First-principles data

PET-OMAD-S (machine-learned potential) run on HfZrIn (space group #46) (remark: without LO-TO splitting) finished: highest zone-center phonon = 246 cm-1
MACE-MPA-0 (machine-learned potential) run on ordered Ba0.5Sr0.5HfO3 (space group #38) finished: lowest optical phonon at the zone centre (negative if imaginary) = 54.36 cm⁻¹
r2SCAN run on rock-salt tin selenide (space group #225), biaxially strained by +1.6% in the (001) plane, cell otherwise fixed finished: calculated band gap = 0.00 eV [experimental value: unstrained SnSe (orthorhombic distorted rocksalt): band gap = 0.9 eV]
PBEsol run on B2 CoFe finished: magnetic moment = 2.26 μB/atom [experimental value: saturation moment per atom = 2.35 μB (CsCl type (B2), atomically ordered)]
PBEsol run on hcp magnesium (space group #194), (0001) in-plane biaxial strain of +2% finished: strain normal to the (0001) plane = -0.949 %
PBEsol run on MgCoF4 (space group Cmmm) finished: elastic Debye temperature = 491.8 K
MACE-MPA-0 (machine-learned potential) run on bismuth oxide (Bi2O3) (space group #43) finished: volume = 17.7 Å³/atom [experimental value: Bi2O3 (P-421c): volume = 16.88 Å³/atom (diffraction)]
PBEsol run on LiCd (space group Pm-3m) finished: density = 5.751 g/cm³, mean distance to the nearest neighbour = 2.818 Å, lattice constant a = 3.254 Å, mean distance from the Cd site to its 8 nearest neighbours = 2.818 Å